First-principles data

triclinic RbVTeO6 (P1, #1) | r²SCAN | theoretical electronic band gap: 1.93 eV
hexagonal Mg2AlB6 (P6/mmm, #191) | anisotropic Eliashberg theory in PBEsol | Tc (aniso. Eliashberg): 23.2 K
KCuTe2 (P4/nmm) | DFT-LDA | volumetric mass density: 5.52 g/cm³ | density of states at the Fermi energy: 0.43 per eV per atom
rhombohedral Sn2GeBr6 (R-3m, #166) | r2SCAN, of the electrons alone | birefringence magnitude: 0.386 | refractive index n: 2.287
tetragonal YZn2PN4 (I-42m, #121), temperature: 300 | Boltzmann equation in PET-MAD, on a structure that the potential relaxed and DFT didn't | average κL at 300 K (MLIP, BTE): 8.50 W/m·K | lattice thermal conductivity along the most conductive direction at 300 K from the Boltzmann transport equation with a machine-learned potential: 9.71 W/m·K | LTC in the most thermally resistive direction at 300 K from the phonon Boltzmann equation with MLIP force constants: 6.06 W/m·K | ratio of κL along the most conductive direction to that along the least conductive at 300 K (Boltzmann transport, ML interatomic potential): 1.60 | isotopically pure mean κL at 300 K (MLIP, BTE): 8.62 W/m·K | mode-averaged relative phonon linewidth ⟨Γ/ω⟩ (MLFF + BTE, 300 K): 2.0 %
tetragonal NaZn2InTe4 (I-42m, #121) | HSE | theoretical direct band gap: 1.92 eV
La2ZnTiO6 (P21/c) | r²SCAN | V/N: 12.4 Å³ per atom [experiment: volume = 12.33 Å³/atom (diffraction)]
tetragonal Li5Sc6Mg2Al5 (P4/mmm, #123) | GGA-PBEsol | ΔHf: -0.27 eV/atom
monoclinic tin(II) oxide (SnO) (C2/c, #15) | r²SCAN | maximum eigenvalue of the hole effective-mass tensor: 1.73 m0 | energy separation between the highest and second-highest valence bands at the VBM k-point: 1.33 eV | closest approach in energy of the next band to the lowest conduction band in the vicinity of the CBM: 0.29 eV | minimum splitting between the top two valence bands near the VBM: 1.14 eV | r2SCAN electron effective mass along the lightest in-plane direction: 0.20 m0 | ratio of maximum to minimum in-plane electron effective mass in r2SCAN: 3.7
tetragonal ordered Na0.5Li2.5As (P4/mmm, #123) | r²SCAN | ΔHf: -0.74 eV/atom
hexagonal Ba2SrI6 (P-62m, #189) | r2SCAN+rVV10 | static k value: 10.3
tetragonal BaCoIrGe2 (I-4m2, #119) | GGA-PBEsol | electrical resistivity of a square nanowire 8 nm wide at 300 K: 28.7 μΩ·cm
CsTaB2O6 (Cm) | r²SCAN | volumetric mass density: 4.89 g/cm³ | cohesive energy per atom: 6.60 eV/atom
tetragonal AgHg2AlSe4 (I-42m, #121) | r2SCAN+D4, averaged at 300 K | mean hole effective mass mh*: 1.15 m0
tetragonal PbGaI5 (I-4, #82) | r2SCAN+rVV10 | maximum eigenvalue of the hole effective-mass tensor: 5.95 m0 | energy separation between the highest and second-highest valence bands at the VBM k-point: 0.45 eV | closest approach in energy of the next band to the lowest conduction band in the vicinity of the CBM: 0.42 eV | minimum splitting between the top two valence bands near the VBM: 0.36 eV | electron DOS effective mass m*_DOS (limited): 5.29 m0
rhombohedral ordered Na0.5Li0.5NbN2 (R-3m, #166) | r²SCAN (remark: without LO-TO splitting) | highest Γ-point phonon frequency: 671 1/cm
monoclinic KWO3(OH)·H2O (P21, #4) | r2SCAN+rVV10 | volumetric mass density: 4.69 g/cm³ | cohesive energy per atom: 4.83 eV/atom
Sc3Se8 (R-3) | r²SCAN | maximum local magnetic moment: 0.24 μB | Js: 0.00 T | E(lowest non-FM order) − E(FM): -10 meV per magnetic atom
orthorhombic cadmium dibromide (CdBr2) (Cmcm, #63) | HSE06+D3 | V/N: 31.3 Å³ per atom
rhombohedral CaZrN2 (R-3m, #166) | PBEsol, quasi-harmonic to first order | αL (directional mean, 300 K, PBEsol): 9.4 ppm/°C | average linear thermal expansion coefficient from 300 to 1000 K calculated with PBEsol: 10.6 ppm/°C | Grüneisen γ (PBEsol, 300 K): 1.90 | thermal pressure coefficient αK_T at 300 K (PBEsol): 4.79 MPa/K
tetragonal zirconium chloronitride (ZrNCl) (P4/nmm, #129) | r²SCAN (remark: without LO-TO splitting) | highest Γ-point phonon frequency: 716 1/cm [experiment: ZrNCl (R-3m): highest zone-centre phonon = 601 cm⁻¹ (Raman scattering)]
TiAl3-type Pd3Tl (I4/mmm) | anisotropic Eliashberg theory in r2SCAN | anisotropic Eliashberg Tc (r2SCAN): 0.0 K
orthorhombic KTaB2O6 (Pmc21, #26) | r²SCAN | volumetric mass density: 4.17 g/cm³ | cohesive energy per atom: 6.59 eV/atom
monoclinic bismuth orthoniobate (BiNbO4) (C2/c, #15) | HSE | theoretical electronic band gap: 3.68 eV [experiment: BiNbO4 (phase not stated): band gap = 2.6 eV]